compound	symmetry	system	theory	remark	highest-frequency Γ mode without LO–TO splitting [cm-1]	measured
BaS (barium sulfide)	P6$_3$/mmc	uniaxial [1-100] strain of +2.4%	r²SCAN	without LO-TO splitting	230	unstrained BaS (Fm-3m): highest zone-centre phonon 150 cm⁻¹ (infrared reflection TO mode)
zinc-blende BP	F-43m	+3% biaxial strain in the (001) plane	PBEsol	without LO-TO splitting	776	unstrained BP (zinc blende, F-43m): highest zone-centre phonon 794 cm⁻¹ (300 K, Raman scattering)
Au$_4$Cu$_5$Sn$_3$	P3m1	-	PET-OMat-S (machine-learned potential)	without LO-TO splitting	150	-
BaSiCO	P3m1	-	SevenNet-l3i5 (machine-learned potential)	without LO-TO splitting	1030	-